Simulation summary

| compound | symmetry | system | functional | remark | result | experiment |
|---|---|---|---|---|---|---|
| Pb2HfTiO6 | Fm-3m | - | MACE-MPA-0 (machine-learned potential) | - | G_Hill 42.18 GPa; E_Hill 117.0 GPa; elastic constant C11 294.5 GPa; elastic constant C12 112.9 GPa; elastic constant C44 23.79 GPa; νH 0.388 | - |
| Pb₂CaI₆ (lead calcium iodide) | #156 | - | PBE+D3(BJ) | - | orientationally averaged effective hole mass (harmonic average) 0.914 m_e | - |
| Ta₂O₅ (tantalum oxide) | #59 | - | GLLB-SC | - | electron effective mass 0.56 m_e | - |
| NaInS2 | R-3m | -1.2% biaxial strain in the (0001) plane | PBE | - | volume 21.2 Å3/atom | unstrained NaInS2 (R-3m): volume 20.76 Å³/atom (diffraction) |
| LiHS | Pmc21 | -3% uniaxial strain along [010], other dimensions held | PBE+D3(BJ) | - | energy relative to the unstrained structure 2.785 meV/atom; tension-positive uniaxial stress -1.838 GPa | - |
| ordered InCl₀.₅I₀.₅ | #38 | - | rev-vdW-DF2 | - | orientationally averaged effective hole mass (harmonic average) 0.324 m_e | - |
| CoB (cobalt boride) | #62 | - | PBE | - | mass density 7.482 g/cm3; average nearest-neighbour interatomic distance 1.961 Å; a-axis lattice constant 5.161 Å; length of lattice vector b 3.063 Å; c-axis length 3.916 Å; mean Co-site bond distance (CN = 7) 2.112 Å | density 7.25 g/cm³ (291 K), a = 5.247, b = 3.045, c = 3.954 Å (Guinier powder XRD, on the paper's own axes) |
| KYS2 | R-3m | - | PBE | - | minimum optical phonon frequency ω_min at the Γ point (imaginary modes negative) 99.56 1/cm; orientationally averaged electronic relative permittivity εr,∞ 4.783; direction-averaged n(0) 2.187; ne − no -0.284 | - |
| Mg2InVO6 | Cc | - | WC | doubtful | orientationally averaged effective hole mass (harmonic average) 2.502 m_e | - |
| GeSiN2O | P21 | +2.4% biaxial strain in the (001) plane, other dimensions held | PBEsol | - | orientationally averaged effective hole mass (harmonic average) 3.728 m_e; energy relative to the unstrained structure 12.57 meV/atom; avg. in-plane stress (+ = tension) 6.539 GPa | - |
| FePdPtNi intermetallic | #47 | - | PET-OMat-S (machine-learned potential) | - | bulk modulus 139 GPa | - |
| SnPtS4 | - | sheet | r²SCAN | - | computed bandgap energy 1.47 eV | - |
| Pt₂Sb (platinum antimonide) | #129 | - | PBE | - | volume 18.6 Å3/atom | - |
| Sc₂ZrAs₂Se₂ | #47 | biaxial ε∥ = -1%, (001) plane | PET-OMAD-S (machine-learned potential) | - | energy relative to the unstrained structure 3.237 meV/atom; avg. in-plane stress (+ = tension) -2.428 GPa | - |
| EuTa₂O₆ (europium tantalum oxide) | #123 | biaxial ε∥ = -2.4%, (001) plane | PBE | - | net magnetization 0.75 μB/atom | - |
| YScIn₂N₄ (yttrium scandium indium nitride) | #25 | - | PET-OMat-S (machine-learned potential) | - | heat of formation -0.78 eV per atom | - |
| HfMoN₂ (hafnium molybdenum nitride) | #187 | - | PBE | - | minimum optical phonon frequency ω_min at the Γ point (imaginary modes negative) 148.0 1/cm | - |
| MoSTe | - | isolated sheet, biaxial strain ε∥ = -2% | PBE | - | energy relative to the unstrained structure 11.51 meV/atom; mean normal membrane stress (tension positive) -2.813 N/m | - |
| InAlN2 | P-6m2 | - | HSE06@PBE | - | computed Eg (direct) 2.401 eV | Al0.5In0.5N (alloy, wurtzite, P63mc): optical gap 2.56 eV (film, sputtered on sapphire, degenerate n-type 10^20-10^21 cm-3, Burstein-Moss shifted) |
| Al₃BN₄ | #215 | - | PBE | - | volume 9.4 Å3/atom | - |
| WTaCo₆ intermetallic | #187 | - | PBE | - | electronic DOS in a window of about ±0.2 eV centered on the Fermi energy 0.878 states/eV per atom; spin polarisation of the electronic states near the Fermi level 13.56 %; maximum local spin moment 0.348 μ_B | - |
| ZrGeSb | #129 | applied [100]–[001] shear of +3% | PBE | - | computed bandgap energy 0.00 eV | - |
| Mo6PtAl | Pm-3 | +2.25% uniaxial strain along [111], other dimensions held | EAM (force field) | - | energy relative to the unstrained structure 8.818 meV/atom; tension-positive uniaxial stress 7.688 GPa | - |
| InCu₂ intermetallic | #164 | lattice fixed to that of AgCu₂ | vdW-DF-cx | - | electronic DOS in a window of about ±0.2 eV centered on the Fermi energy 0.291 states/eV per atom | - |
| ScTaV₂Re₂ intermetallic | #44 | at a pressure of 12 GPa | PBEsol | - | longest Re bond length in the first coordination shell 2.544 Å; relative volume variation -4.650 % | - |
| NiCu₄ intermetallic | #166 | - | PET-OMat-S (machine-learned potential) | - | bulk modulus 155 GPa | - |
| SrFe₃Ni₆As₅ (strontium iron nickel arsenide) | #194 | - | PBE | - | heat of formation -0.34 eV per atom | - |
| monoclinic Sr₂ZnWO₆ | - | - | PET-OMat-S (machine-learned potential) | - | volume 13.1 Å3/atom | volume 12.52 Å³/atom (diffraction) |
| ordered Hf₀.₅Zr₀.₅ | #187 | - | r²SCAN | - | volume 22.8 Å3/atom | - |
| gamma-VH2 | Fm-3m | - | LDA | - | volume 5.9 Å3/atom | volume 6.49 Å³/atom (diffraction) |
| TiNbN2 | P-6m2 | - | PBE | - | net magnetization 0.19 μB/atom | - |
| GeSi₅ | #156 | biaxial ε∥ = +0.75%, (0001) plane | PBEsol | without LO-TO splitting | top zone-centre optical mode 491 1/cm | - |